1. trigonal TiZrPtS<sub>6</sub> (space group P3m1): rVV10 heat of formation -1.19 eV/atom
2. cubic NbAgCu<sub>4</sub> (space group F-43m): PET-OMat-S (machine-learned potential) (remark: without LO-TO splitting) ω<sub>max</sub>(Γ) 345 cm-1
3. HfTi4S10 (space group C2/m): GW (G0W0@r2SCAN) calculated electronic band gap 0.98 eV
4. Sn2GeS3Se3 (space group P3m1): HSE06+D3(BJ) lowest Γ-point phonon frequency excluding acoustic modes (imaginary reported as negative) 24.91 cm-1
5. cubic LaAg<sub>2</sub>In (space group Fm-3m): LDA+U calculated electronic band gap 0.00 eV
6. β-Ta<sub>2</sub>N: r2SCAN+SOC heat of formation -1.03 eV/atom; vs measured: formation enthalpy = -270.7 kJ/mol (298.15 K, combustion bomb calorimetry)
7. CaPtWO6 (space group P312): PET-OMAD-S (machine-learned potential) atomic volume 12.9 Å³/atom
8. MnFe2Si (space group Fm-3m), +1.6% biaxial strain in the (110) plane, other dimensions held: PET-OMat-S (machine-learned potential) lowest Γ-point phonon frequency excluding acoustic modes (imaginary reported as negative) 240.7 cm-1